DFT results

Q: What does LDA give for Ga5AlP5As (Cm) (-1% (001) biaxial strain)?
A: The harmonic mean of the directional hole effective masses is 0.227 m_0, the strain energy Es is 2.179 meV atom⁻¹ and the average in-plane normal stress (+ tensile, − compressive) is -1.655 GPa.

Task: estimate the PBEsol result for strontium hafnium molybdenum phosphide (SrHfMo2P6) (Pma2).
Answer: length of lattice vector a 5.734 angstrom, b lattice parameter 5.098 angstrom, c-axis lattice parameter 11.82 angstrom, D_calc 6.189 g/cc, average nearest-neighbor distance ⟨dNN⟩ 2.477 angstrom and smallest first-neighbour distance of strontium 2.962 angstrom

Q: What does PBE give for barium lead tin oxide (BaPbSn2O6) (P4/mmm) (-0.8% (001) biaxial strain)?
A: The effective mass of electrons is 0.21 m_0.

Q: What does PBE give for Sn2GeS3 (P-3m1)?
A: The V/N is 23.3 Å3/atom.

Task: estimate the SevenNet-l3i5+D3(BJ) (machine-learned potential) result for cesium indium chloride (CsInCl4) (P4_2/nmc) (P = 4 GPa).
Answer: V/N 30.2 Å3/atom

Q: What does r2SCAN give for ordered Mg0.5Cd0.5In2S4 (F-43m)?
A: The D_calc is 4.418 g/cc, the average nearest-neighbor distance ⟨dNN⟩ is 2.541 angstrom, the length of lattice vector a is 10.86 angstrom and the mean S-site bond distance (CN = 4) is 2.598 angstrom.

Q: What does rev-vdW-DF2 give for CdI2-type TiTe2 (-0.8% (0001) biaxial strain)?
A: The DOS near EF (about ±0.2 eV) is 0.501 states/eV per atom, the mean Fermi speed is 4.286 10⁵ m/s, the strain energy Es is 1.031 meV atom⁻¹ and the average in-plane normal stress (+ tensile, − compressive) is -0.767 GPa.

Q: What does rSCAN give for delafossite AgCrO2?
A: The V/N is 12.0 Å3/atom.
In the lab, it shows a volume of 11.90 Å³/atom (diffraction).

Task: estimate the PBE+D3(BJ) result for niobium oxide (NbO2) (P6_3/mmc).
Answer: DOS near EF (about ±0.2 eV) 0.774 states/eV per atom

Task: estimate the PBE result for barium copper sulfide (Ba2CuS3) (P-6).
Answer: net magnetization 0.16 Bohr magnetons per atom

Task: estimate the PBE+D3(BJ) result for HgPbSTe (R3m) (at 2 GPa).
Answer: V/N 32.7 Å3/atom

Q: What does HSE06@PBE give for wurtzite GaN (P6_3mc) (under uniaxial strain of -0.5% in the [11-20] direction)?
A: The theoretical lowest direct band-gap energy E_dir is 2.916 eV.
In the lab, unstrained GaN (wurtzite, P63mc) shows a band gap of 3.39 eV (298 K).

Task: estimate the HSE06@PBE result for ordered W0.5Mo0.5S1.75Se0.25 (P3m1) (-1.5% biaxial strain parallel to (0001), zero out-of-plane strain).
Answer: theoretical bandgap 1.18 eV

Task: estimate the GW (G0W0@PBE) result for Li4YTaO6 (C2) (+2.4% uniaxial strain along [100]).
Answer: theoretical lowest direct band-gap energy E_dir 5.939 eV

Q: What does PET-OMat-S+D3(BJ) (machine-learned potential) give for ordered BiTe0.5Se0.5 (P3m1) (+2% (0001) biaxial strain)?
A: The strain energy Es is 4.173 meV atom⁻¹ and the average in-plane normal stress (+ tensile, − compressive) is 1.033 GPa.

Task: estimate the GFN1-xTB (tight binding) result for indium gallium phosphide (InGa5P6) (P3m1).
Answer: single-crystal elastic constant C44 30.35 GPa

Task: estimate the r²SCAN+rVV10 result for an atomically thin sheet of NbWS2Se2 (-1.5% in-plane biaxial strain).
Answer: DOS near EF (about ±0.2 eV) 0.520 states/eV per atom

Q: What does PBEsol give for γ-TiAl (P4/mmm) (remark: without LO-TO splitting)?
A: The maximum zone-center phonon frequency (no LO-TO splitting) is 312 1/cm.

Q: What does LDA give for GeSi4C5 (I-4)?
A: The V/N is 10.3 Å3/atom.

Task: estimate the SevenNet-0 (machine-learned potential) result for In2CS (R3m).
Answer: V/N 20.9 Å3/atom

Task: estimate the LDA result for an atomically thin sheet of zirconium tin sulfide (ZrSnS4) (+0.5% in-plane biaxial strain).
Answer: electron affinity (EA) 6.59 eV

Task: estimate the PBE result for Mg2PdZn intermetallic (P4/mmm).
Answer: V/N 17.0 Å3/atom

Q: What does PBEsol give for Ca4FeTaO8 (Cmmm)?
A: The formation energy per atom is -2.75 eV per atom.

Task: estimate the HSE06 result for GeSi2 (P3m1).
Answer: theoretical bandgap 0.74 eV

Q: What does PBEsol give for YAu4Al8 (I4/mmm) (on the lattice of YCu4Al8)?
A: The DOS near EF (about ±0.4 eV) is 0.265 states/eV per atom.

Q: What does PBE+D3(BJ) give for ordered InSe0.5S0.5 (R3m) (+1.5% (0001) biaxial strain)?
A: The V/N is 28.2 Å3/atom.

Q: What does PBE give for HfTiVN3 (C2)?
A: The net magnetization is 0.18 Bohr magnetons per atom.

Q: What does LDA give for MgSiN2 (R3m) (cell parameters taken from MgGeN2)?
A: The bulk modulus is 107 GPa.
In experiments on unstrained MgSiN2 (Pna21), the bulk modulus is 184 GPa (powder).

Task: estimate the r2SCAN result for potassium bismuth zirconium oxide (KBiZr2O6) (Amm2).
Answer: effective mass of electrons 1.08 m_0

Task: estimate the PBE result for WMoN2 (P-6m2) (+3.6% shear strain between [11-20] and [0001]).
Answer: DOS near EF (about ±0.2 eV) 0.449 states/eV per atom, strain energy Es 10.61 meV atom⁻¹ and shear stress component 9.502 GPa

Q: What does GFN1-xTB (tight binding) give for BN (P-6m2) (+3% biaxial strain in the (0001) plane) (remark: doubtful)?
A: The effective mass of electrons is 1.57 m_0.

Q: What does PBE give for an atomically thin sheet of VSiCSn (remark: not the ground state)?
A: The net magnetization is 0.58 Bohr magnetons per atom.